Calculated properties

Formula & Space group & System & Functional & Remark & Volume [Å^3/atom] & expt. \\
\hline
LiAgO2 & Pmna & - & DFT (PBEsol) & - & 11.4 & - \\
PbMgCs₂Te₄ & I-42m, #121 & - & hybrid DFT (HSE06) & - & 41.0 & - \\
ZnHf₂N & P6₃/mmc, #194 & at 4.5 GPa & hybrid DFT (HSE06) & - & 15.3 & - \\
TaFeF₆ & Fm-3m, #225 & - & r2SCAN+rVV10 & - & 16.0 & - \\
WTa₂ & P4/nmm, #129 & - & EAM (force field) & - & 17.2 & - \\
half-Heusler PdErSb & - & - & MACE-MPA-0 (machine-learned potential) & - & 23.5 & - \\
TiHf₂Li & P4/mmm, #123 & - & MACE-MPA-0 (machine-learned potential) & - & 20.2 & - \\
YNiAgZn & R3m & - & SevenNet-l3i5 (machine-learned potential) & - & 18.7 & - \\
In₆NP₄As & P3m1, #156 & at 2 GPa & DFT (r2SCAN) & - & 23.8 & - \\
ZrCl4 & I-42m & - & DFT (LDA) & - & 27.6 & ZrCl4 (P2/c): volume 27.82 Å³/atom (diffraction) \\
PtO2 & P63mc & +1% biaxial strain in the (0001) plane & rev-vdW-DF2 & - & 12.0 & - \\
Al₄Ni₃Ru & Im-3m, #229 & - & hybrid DFT (HSE06) & - & 12.1 & - \\
InTlSr₂Br₅Cl & P1, #1 & - & DFT (PBEsol) & - & 36.7 & - \\
VLiMgO₄ & Cmcm, #63 & - & r2SCAN+D3(BJ)-ATM & - & 10.6 & volume 10.80 Å³/atom (293 K, diffraction) \\
Cr₅S₄ & I4/m, #87 & - & DFT (PBEsol) & not the ground state & 12.7 & - \\
AuCs₂As & Cmcm, #63 & -1.5% biaxial strain in the (001) plane & PET-MAD-S 1.6 (machine-learned potential) & - & 36.7 & - \\